hexagonal Sn-Au compound SnAu in P6/mmm (3:3 superlattice) was studied in DFT-PBEsol, where its average volume per atom equals 22.4 Å^3/atom. Experimentally, SnAu (P63/mmc) has a volume of 22.35 Å³/atom (diffraction).

tetragonal dysprosium vanadium oxide (DyVO4) in I4_1/amd was studied in DFT-r2SCAN, where its average volume per atom equals 13.3 Å^3/atom. Experimentally, it has a volume of 13.34 Å³/atom (diffraction).

orthorhombic GeNbO4 in Cmmm (1:1 superlattice) was studied in DFT-r2SCAN, where its average volume per atom equals 10.6 Å^3/atom.

Within DFT-PBEsol, triclinic ordered Ba2SbAs0.5P0.5Sn in P-1 (2:2 superlattice) is found to have an average volume per atom of 37.0 Å^3/atom.

Within MS0, orthorhombic ordered Mg0.5Zn0.5S0.5Se0.25Te0.25 in Pmm2 (1:1 superlattice) is found to have an average volume per atom of 24.3 Å^3/atom.

Within DFT-PBEsol, LaZrCo2Ge2 in P-3m1 is found to have an average volume per atom of 17.8 Å^3/atom.

DyAsO4 in I41/amd was studied in DFT-r2SCAN, where its average volume per atom equals 13.2 Å^3/atom. In the lab, it shows a volume of 13.10 Å³/atom (diffraction).

orthorhombic Ba-Sr-Ca-Mg compound BaSrCaMg in Pmm2 (3:3 superlattice) was studied in DFT-r2SCAN, where its average volume per atom equals 45.8 Å^3/atom.

alpha-cristobalite SiO2 in P41212 was studied in PET-OMat-S+D3(BJ) (machine-learned potential), where its average volume per atom equals 13.9 Å^3/atom. Measurements on it find a volume of 14.11 Å³/atom (10 K, diffraction).

Within r2SCAN+SOC, Ta2Si in I4/mcm is found to have an average volume per atom of 16.0 Å^3/atom.

orthorhombic ordered Sc0.5In0.5N in Cmmm (1:1 superlattice) was studied in DFT-r2SCAN, where its average volume per atom equals 15.7 Å^3/atom.

Within DFT-PBEsol, AlGaTe2 in P4/mmm (1 + 1 superlattice) is found to have an average volume per atom of 24.3 Å^3/atom.

Ti2SeS in P-6m2 (4 + 4 superlattice) was studied in PET-OMat-S (machine-learned potential), where its average volume per atom equals 16.1 Å^3/atom.

Within DFT-r2SCAN, tetragonal copper silver scandium sulfide (CuAgSc2S4) in I-4 (1:1 superlattice) is found to have an average volume per atom of 22.4 Å^3/atom.

CuPt-ordered Al0.5Ga0.5As was studied in DFT-PBEsol, where its average volume per atom equals 23.0 Å^3/atom.

Within PET-OMat-S (machine-learned potential), monoclinic GeIr3Si in P2/m (1:1 superlattice) is found to have an average volume per atom of 15.1 Å^3/atom.

Ti4CdAu in P4/mmm (1 + 1 superlattice) was studied in DFT-HSE06, where its average volume per atom equals 17.7 Å^3/atom.

tetragonal manganese boride (Mn2B) in I4/mcm was studied in PET-OMat-S (machine-learned potential), where its average volume per atom equals 8.8 Å^3/atom. Measurements on it find a volume of 9.29 Å³/atom (diffraction).

Within DFT-r2SCAN, monoclinic Cd2Mg2S4SeTeZn2 in Cm (2:2 superlattice) is found to have an average volume per atom of 24.5 Å^3/atom.

Within DFT-r2SCAN, cubic cobalt gallium germanide (Co2GaGe) in Fm-3m is found to have an average volume per atom of 11.8 Å^3/atom.

Within DFT-PBEsol, orthorhombic platinum tin oxide (PtSnO) in Pca2_1 is found to have an average volume per atom of 15.9 Å^3/atom.

trigonal Mg2PbSe2SnTe2 in P3m1 (2:2 superlattice) was studied in SG4, where its average volume per atom equals 30.6 Å^3/atom.

Within DFT-PBEsol, tetragonal GaHf2Ni2Pd2Zn in P-4m2 (1:1 superlattice) is found to have an average volume per atom of 14.7 Å^3/atom.

Within DFT-PBEsol, tetragonal nickel silicide (Ni4Si) in I4/m is found to have an average volume per atom of 10.4 Å^3/atom.

Sr2Ag2Pd2ZnGe3 in P-4m2 (1 + 1 superlattice) was studied in DFT-r2SCAN, where its average volume per atom equals 20.6 Å^3/atom.

Within BEEF-vdW, tetragonal beryllium gallium telluride (BeGa2Te4) in I-4 is found to have an average volume per atom of 29.9 Å^3/atom.

trigonal ordered SnS1.25Se0.5Te0.25 in P3m1 was studied in r2SCAN+D3(BJ), where its average volume per atom equals 24.9 Å^3/atom.

Within rigid-ion Morse (force field), ZrSnO4 in P-421m (2 + 2 superlattice) is found to have an average volume per atom of 12.4 Å^3/atom.

tetragonal ordered RuCoCuAl0.5Ga0.5 in P4mm (2:2 superlattice) was studied in DFT-HSE06 (remark: doubtful: the cell isn't fully relaxed), where its average volume per atom equals 12.9 Å^3/atom.

Within SevenNet-l3i5 (machine-learned potential), tetragonal ordered MnRhCoAl0.5Ga0.5 in P-4m2 (1:1 superlattice) is found to have an average volume per atom of 12.9 Å^3/atom.

Within DFT-PBEsol, Heusler Co2SiTi is found to have an average volume per atom of 11.4 Å^3/atom.

Within DFT (LDA), SnSb in Pmna (2 + 2 superlattice) is found to have an average volume per atom of 27.1 Å^3/atom. Experimentally, SnSb (Fm-3m) has a volume of 28.79 Å³/atom (diffraction).